Cd(NH3)2F2 (space group C2/m) / DFT-HSE06 / calculated minimum direct band gap 5.56 eV
strontium calcium aluminum nitride SrCa2Al2N4 (space group Pnna) / an estimate of Ce³⁺'s light (PBEsol ΔSCF and a learned potential's force constants) / Ce(III) luminescence Stokes shift (est.) 0.24 eV / estimated spectral width of each of the two luminescence bands of trivalent cerium at room temperature 204 meV
Ca15Sc(BO3)(SeO3)15 (space group P1) / r2SCANh / V/N 13.8 Å³ per atom
magnesium zinc vanadium oxide Mg6ZnVO8 (space group P4/mmm) / r2SCAN+U / V/N 9.5 Å³ per atom